First-principles data

When Fe2Ni9As (space group P4/mmm) (at 5 GPa) is calculated with optPBE-vdW, the mean atomic volume is 11.1 Å3/atom. When Sc₂Zn₅Hg (space group Amm2, No. 38) is calculated with MACE-MPA-0 (machine-learned potential), the mean atomic volume is 17.5 Å3/atom. When Rb₂KCu₃Bi₂ (space group R3̄m, No. 166) is calculated with SOGGA, the mean atomic volume is 29.9 Å3/atom. When unstrained Ag3AsO4 (P-43n) is measured, the volume is 14.31 Å³/atom (diffraction). We ran PET-MAD-S 1.6 (machine-learned potential) on silver arsenate (space group P4̄3n, No. 218) (-2% biaxial strain in the (001) plane) and found that its mean atomic volume is 14.4 Å3/atom. We ran BLYP on CaMg₅As₄ (space group P3̄m1, No. 164) and found that its mean atomic volume is 23.5 Å3/atom. When unstrained TaSi2 (P6422) is measured, the volume is 14.47 Å³/atom (diffraction). We ran DFT-PBEsol on tantalum disilicide (space group C2/m, No. 12) (-1% uniaxial strain along [001]) and found that its mean atomic volume is 15.8 Å3/atom. We ran r2SCAN+D3(BJ) on Zr₃S₃Se₂Te (space group P3m1, No. 156) (+0.8% biaxial strain in the (0001) plane) and found that its mean atomic volume is 25.2 Å3/atom. When MoIrSi (space group P-62m) is calculated with DFT-PBEsol, the mean atomic volume is 14.1 Å3/atom.